SnCd2S2Se in I4mm by DFT (r2SCAN) -> volume 22.5 Å³ per atom
Cu4RuAl5 in P4/mmm by SOGGA11 -> volume 13.8 Å³ per atom
Ti2GaN MAX phase, under uniaxial strain of +0.8% in the [1-100] direction by PET-MAD-S 1.6 (machine-learned potential) -> volume 13.0 Å³ per atom
Ba2CuNi3P8 in P-4m2, under uniaxial strain of -3.6% in the [110] direction by DFT (r2SCAN) -> volume 17.6 Å³ per atom
Ti3MoGa2 in Cmmm by r2SCAN-L -> volume 15.6 Å³ per atom
C2Cl4N3P in Cmcm by HSE06+D3 -> volume 20.6 Å³ per atom
HgZnSTe in R3m by WC -> volume 26.6 Å³ per atom
Ga2Al2B3As7 in R3m by MACE-MPA-0 (machine-learned potential) -> volume 19.3 Å³ per atom
Ga5Al3Se5S3 in P3m1, under uniaxial strain of +0.75% in the [1-100] direction by r2SCAN+D3(BJ) -> volume 23.5 Å³ per atom
Ti2Nb4Mo8AlAg in C2/m, under uniaxial strain of +0.8% in the [100] direction by DFT-PBEsol -> volume 15.9 Å³ per atom
PbGe3Si14C2 in Pm, ε_biax = +2% in the (100) plane by PET-MAD-S 1.6 (machine-learned potential) -> volume 20.1 Å³ per atom
C28H16S2 in P21/c by r2SCAN+D3(BJ) -> volume 9.9 Å³ per atom; vs lab value: volume = 10.14 Å³/atom (113 K, diffraction)